DFT results

When cubic LiCsSeO4 in F-43m, cubic is calculated with WC, the calculated band gap is 4.30 eV.
We ran hybrid DFT (HSE06) on rhombohedral ordered LiMg0.5Hg0.5F3 in R3, rhombohedral (uniaxial [0001] strain of +1%) and found that its calculated band gap is 5.00 eV.
We ran HSEsol+SOC on CdHg3O4 in Pm (+1% biaxial strain in the (010) plane) and found that its calculated band gap is 1.24 eV.
We ran DFT (r2SCAN) on Sr2Mg2Ag4AlIn3 in Cm and found that its calculated band gap is 0.00 eV.
We ran hybrid DFT (HSE06) on hexagonal TaGeSe2 in P-6m2, hexagonal and found that its calculated band gap is 0.00 eV.
We ran WC on hexagonal AlCu2Ba in P63/mmc, hexagonal and found that its calculated band gap is 0.00 eV.
We ran HISS on Ag2HgGeSe2Te2 in Fmm2 (on the lattice of Ag2HgSnSe2Te2) and found that its calculated band gap is 0.49 eV.
We ran DFT (PBEsol) on TiTaCo2Ge2 in P4mm (on the lattice of TiTaV2Ge2) and found that its calculated band gap is 0.00 eV.
When monoclinic SrCO3 (strontium carbonate) in P21/m, monoclinic is calculated with hybrid DFT (HSE06), the calculated band gap is 6.52 eV.
When rhombohedral AlCoIrTa in R3m, rhombohedral (biaxial ε_∥ = -2%, (110) plane) is calculated with hybrid DFT (HSE06), the calculated band gap is 1.02 eV.
Experiment gives unstrained GaMnCo2 (L2_1 full Heusler, Fm-3m) a band gap of 0 eV (metallic, no gap). We ran hybrid DFT (HSE06) on full-Heusler GaMnCo2 (uniaxial [111] strain of +3%) and found that its calculated band gap is 0.00 eV.
When ZnIn2SnN4 in I-4 is calculated with MS0, the calculated band gap is 0.00 eV.
We ran GW (G₀W₀@PBEsol) on TiP2S6 in R3 and found that its calculated band gap is 2.57 eV.
We ran hybrid DFT (HSE06) on MgGeP2O8 in C2/m and found that its calculated band gap is 5.52 eV.
Measurements on unstrained Ta2O5 (phase not stated) find a band gap of 3.9 eV. We ran DFT (PBEsol) on orthorhombic Ta2O5 (tantala) in Pmmn, orthorhombic (biaxial ε_∥ = -1.6%, (100) plane) and found that its calculated band gap is 2.14 eV.
When RbCuSe in P-6m2 is calculated with DFT (r2SCAN), the calculated band gap is 0.48 eV.
We ran hybrid DFT (HSE06) on Ca2ZrSnN4 in P2/m and found that its calculated band gap is 2.17 eV.
We ran hybrid DFT (HSE06) on tetragonal ordered ZnGe0.5Si0.5As2 in I-42m, tetragonal and found that its calculated band gap is 0.43 eV.
We ran DFT (LDA) on tetragonal ordered LaCoGe0.5Si0.5 in P4mm, tetragonal and found that its calculated band gap is 0.00 eV.
When cubic InCoMn2 in F-43m, cubic (-1.5% biaxial (111) strain at constant perpendicular cell length) is calculated with PBEsol+DMFT (remark: not the ground state), the calculated band gap is 0.00 eV.
We ran r2SCAN50+SOC on monoclinic MoBa3O6 in C2/m, monoclinic and found that its calculated band gap is 6.36 eV.
Experiment gives unstrained Ta (Im-3m) a band gap of 0 eV (a metal, no gap). When cubic Ta (tantalum) in Im-3m, cubic (strained +4.5% in shear between [110] and [001]) is calculated with hybrid DFT (HSE06), the calculated band gap is 0.00 eV.
When orthorhombic Au5W in Cmmm, orthorhombic (at the lattice parameters of WIr5) is calculated with r2SCAN+SOC, the calculated band gap is 0.00 eV.
We ran r2SCAN+SOC on monoclinic BiCaS3 in C2/m, monoclinic (at the lattice parameters of CaBiSe3) and found that its calculated band gap is 1.46 eV.